Calculated properties

## rhombohedral LuGaF6 in R-3
HSE06 hybrid DFT results
calculated minimum direct band gap: 8.779 eV

## orthorhombic KSe in Immm
evGW@r2SCAN results
calculated minimum direct band gap: 4.292 eV

## ScNbO4 in C2/m, +1.6% biaxial strain in the (001) plane
HSE06 hybrid DFT results
calculated minimum direct band gap: 5.347 eV
E(ε) − E(0): 7.639 meV/atom
average in-plane stress (σ_xx + σ_yy)/2 (tensile > 0): 5.438 GPa
observed: unstrained ScNbO4 (monoclinic wolframite-type, P2/c): band gap 4.8 eV (powder, UV-vis diffuse reflectance)

## tetragonal ordered Ge0.5Si0.5O2 in I-4
r2SCAN meta-GGA results
calculated minimum direct band gap: 5.562 eV

## monoclinic ordered Sn0.25Ge0.75Se0.5Te0.5 in Cm
HSE06 hybrid DFT results
calculated minimum direct band gap: 0.800 eV
hole conductivity effective mass (directional harmonic mean): 0.207 mₑ

## monoclinic Ge3S5Se in Cm
optB88-vdW results
calculated minimum direct band gap: 0.285 eV

## tetragonal Cs2PdH2 in I4/mmm
sX-LDA results
calculated minimum direct band gap: 1.819 eV
hole conductivity effective mass (directional harmonic mean): 1.253 mₑ

## rhombohedral Na7TaO6 in R3
OFR2 results
calculated minimum direct band gap: 2.880 eV

## monoclinic NaIn2GaI4 in P2/m, -0.75% uniaxial strain along [001]
rev-vdW-DF2 results
calculated minimum direct band gap: 1.430 eV

## orthorhombic Mg2PN3 in Cmc2_1, -0.5% uniaxial strain along [001]
HSE06 hybrid DFT results
calculated minimum direct band gap: 5.826 eV

## cubic Al3BN4 in P-43m
DFT-LDA results
calculated minimum direct band gap: 3.273 eV

## rhombohedral ordered KBr0.5I0.5 in R-3m
r2SCAN meta-GGA results
calculated minimum direct band gap: 4.432 eV

## CuPO4 in I-4, on the lattice of CuAsO4
HSE06 hybrid DFT results
calculated minimum direct band gap: 1.991 eV

## CdHgO2 in P63/mmc
r2SCAN+D3(BJ)-ATM results
calculated minimum direct band gap: 0.912 eV

## In2Ga2AlP5 in I-4m2
HISS results
calculated minimum direct band gap: 2.581 eV
hole conductivity effective mass (directional harmonic mean): 0.262 mₑ

## TiPtO4 in I41md
r2SCAN meta-GGA results
calculated minimum direct band gap: 1.061 eV

## triclinic AsPO2F6 in P-1, at 8 GPa
HSE06+D3(BJ) results
calculated minimum direct band gap: 7.756 eV

## CuCNSe in R3m
DD-r2SCANH results
calculated minimum direct band gap: 3.914 eV

## monoclinic Li2HgSiSSe3 in Cm
DFT (PBEsol) results
calculated minimum direct band gap: 1.446 eV

## tetragonal LiAgCl2 in I-42d
r2SCAN+D3(BJ) results
calculated minimum direct band gap: 3.066 eV

## cubic BAs, +2% biaxial strain in the (110) plane, other dimensions held
HSE06 hybrid DFT results
calculated minimum direct band gap: 3.806 eV
E(ε) − E(0): 12.64 meV/atom
average in-plane stress (σ_xx + σ_yy)/2 (tensile > 0): 7.218 GPa
observed: unstrained BAs (zinc blende, F-43m): smallest direct gap 4.12 eV (300 K, spectroscopic ellipsometry)

## tetragonal Na2ZnSiS4 in I-4
DD-r2SCANH results
calculated minimum direct band gap: 5.434 eV

## tetragonal CuPS3 in P4_2/mnm, +3.6% uniaxial strain along [001], other dimensions held
DD-r2SCANH results
calculated minimum direct band gap: 2.556 eV
observed: unstrained CuPS3 (P42/mnm): band gap 2.2 eV (298 K, UV-vis diffuse reflectance)

## BaSr2Al3Sn3H3 in R3
HSE06 hybrid DFT results
calculated minimum direct band gap: 1.641 eV